DFT results

When Al3 In3 N1 Sb5 (space group P3m1) is calculated with rev-vdW-DF2, the atomic volume is 30.0 Å3/atom.
When Pb2HfTiO6 (space group P4mm) (+1.5% biaxial strain in the (100) plane, other dimensions held) is calculated with r2SCAN, the average electron effective mass is 0.62 m_e.
We ran PET-MAD-S 1.6 (machine-learned potential) on NiTi (space group P21/m) (-4.5% biaxial strain in the (010) plane, other dimensions held) and found that its lowest zone-center optical phonon frequency (negative if imaginary) is 154.7 cm-1.
When GaAlNAs (space group P3m1) is calculated with LDA, the N(E) within ~0.2 eV of E_F is 0.140 states/eV per atom.
We ran PBEsol on Mg1 O2 Zn1 (space group R3m) and found that its atomic volume is 11.9 Å3/atom.
When trigonal Se (space group P3121) is calculated with HSE06@PBE, the calculated smallest direct gap is 1.931 eV. In experiments on it, the smallest direct gap is 1.95 eV (at an unstated temperature).
We ran MACE-MPA-0 (machine-learned potential) on Mg1 O2 Sn1 (space group P-6m2) (same cell size and shape as MgZnO2) and found that its elastic stiffness constant C11 is 335.0 GPa, its elastic stiffness constant C12 is 468.9 GPa, its elastic stiffness constant C13 is 188.7 GPa, its elastic stiffness constant C33 is 451.4 GPa and its elastic stiffness constant C44 is 13.59 GPa.
When ε-FeSi (space group P213) (+0.8% uniaxial strain along [111]) is calculated with r2SCAN (remark: without LO-TO splitting), the highest Γ-point phonon frequency is 488 cm-1. When unstrained FeSi (cubic B20, P213) is measured, the highest zone-centre phonon is 436 cm⁻¹ (Raman scattering).
We ran r2SCAN on NaBiTi2O6 (sodium bismuth titanate) (space group P4mm) (remark: doubtful: it relaxed to a cell whose proportions differ from the given one's by over 8%) and found that its average electron effective mass is 0.95 m_e.
We ran PBE+D3 on Br5 Cd1 Cl1 Cs2 Sn1 (space group Amm2) (same cell size and shape as Cs2PbSnBr5Cl) and found that its reciprocal of the direction-averaged inverse hole effective mass is 0.293 m_e.
We ran PBE on Cr1 Cs1 P2 Se7 (space group C2) (+1% strain along [100], no Poisson relaxation) and found that its max. atomic spin moment m_s is 2.848 μ_B, its ΔE vs. the undeformed cell is 0.452 meV per atom and its uniaxial stress (+ tensile, − compressive) is 0.477 GPa.
We ran RPBE on O4 Ti1 W1 (space group Cmmm) and found that its N(E) within ~0.2 eV of E_F is 0.630 states/eV per atom.
We ran rev-vdW-DF2 on Hf2 Nb1 O8 Zr1 (space group P-4m2) (ε_biax = +1% in the (110) plane) (remark: doubtful) and found that its N(E) within ~0.4 eV of E_F is 0.260 states/eV per atom.
When Cd3 Ni4 Si3 (space group Pm) is calculated with PBEsol, the atomic volume is 14.5 Å3/atom.
When Co4 Hf1 Si4 Zr1 (space group Cmmm) is calculated with PBEsol, the d_max from Co to its first coordination shell is 2.218 Å.
When Cu1 Ni1 (space group R-3m) (same cell size and shape as PtCu) is calculated with vdW-DF-cx, the magnetic moment is 0.06 μ_B/atom.
When Cu1 Li2 Rb1 S2 (space group P-6m2) is calculated with PBEsol, the mass per unit volume is 3.226 g/cc, the nearest-neighbor distance averaged over all atoms is 2.760 Å, the cell length a is 4.705 Å, the unit-cell edge length c is 6.097 Å and the ⟨d⟩ from the Rb site to its 3 NNs is 2.716 Å.
When MnWO4 (manganese tungstate) (space group Cmmm) (magnetic moments reversed on every other (001) plane) is calculated with PBEsol, the mass per unit volume is 7.867 g/cc and the nearest-neighbor distance averaged over all atoms is 1.947 Å. As measured, MnWO4 (huebnerite, P2/c) has a density of 7 g/cm³.
When rock-salt InN (space group Fm-3m) is calculated with WC, the compression modulus is 167 GPa. In the lab, InN (Fm-3m) shows a bulk modulus of 170 GPa.
When Al3 C3 Y1 (space group P63/mmc) is calculated with PET-OMAD-S (machine-learned potential), the heat of formation is -0.33 eV atom⁻¹.
When InNbO4 (indium niobate) (space group Imm2) is calculated with PBE, the atomic volume is 20.9 Å3/atom. In experiments on InNbO4 (P2/c), the volume is 11.96 Å³/atom (diffraction).
We ran r2SCAN on face-centered cubic palladium and found that its compression modulus is 186 GPa. When it is measured, the bulk modulus is 181 GPa (fcc, 298 K).
We ran r2SCAN on HfO2 (space group P42/nmc) (at 12 GPa) and found that its calculated bandgap energy is 4.66 eV. Experimentally, HfO2 (phase not stated) has a band gap of 6.0 eV (gate dielectric).
We ran EAM (force field) on Al1 Co1 Cu2 (space group R-3m) and found that its atomic volume is 12.8 Å3/atom.
We ran PET-OMat-S (machine-learned potential) on NbRuN2Br2 (space group P-6m2) (remark: doubtful: it relaxed to a cell whose proportions differ from the given one's by over 8%) and found that its heat of formation is 0.07 eV atom⁻¹.
We ran PBE on Al1 Ba4 Sn3 (space group Pmm2) (ε_biax = +2.4% in the (001) plane) and found that its N(E) within ~0.2 eV of E_F is 0.547 states/eV per atom, its ΔE vs. the undeformed cell is 7.237 meV per atom and its average of the two in-plane principal stresses (tension taken as positive) is 1.250 GPa.
We ran HSE06 on O1 Se1 W1 (space group P-6m2) (-4.5% strain along [0001], no Poisson relaxation) (remark: doubtful: the step to a band edge, which was taken from another method's bands, may not hold here) and found that its calculated bandgap energy is 0.00 eV.
We ran GW (G0W0 from PBE) on zinc-blende AlAs (space group F-43m) (-3% biaxial strain in the (001) plane) and found that its calculated bandgap energy is 1.82 eV. Experiment gives unstrained AlAs (F-43m) a band gap of 2.16 eV.
We ran PET-OMAD-S (machine-learned potential) on Ag2SbPS4 (space group C2/m) (remark: without LO-TO splitting) and found that its highest Γ-point phonon frequency is 298 cm-1.
We ran PBE on O8 Si1 Sn2 Zr1 (space group C2/m) and found that its average electron effective mass is 0.30 m_e.
When CuGaO2 (space group R3m) is calculated with MACE-MPA-0 (machine-learned potential), the Voigt–Reuss–Hill shear modulus is 24.99 GPa, the modulus of elasticity (Hill average) is 69.02 GPa, the elastic stiffness constant C11 is 188.2 GPa, the elastic stiffness constant C12 is 128.9 GPa, the elastic stiffness constant C13 is 63.62 GPa and the elastic stiffness constant C33 is 89.71 GPa.
When Al1 As4 Ga3 N8 (space group P-4) is calculated with PET-MAD-S 1.6 (machine-learned potential) (remark: without LO-TO splitting), the highest Γ-point phonon frequency is 855 cm-1.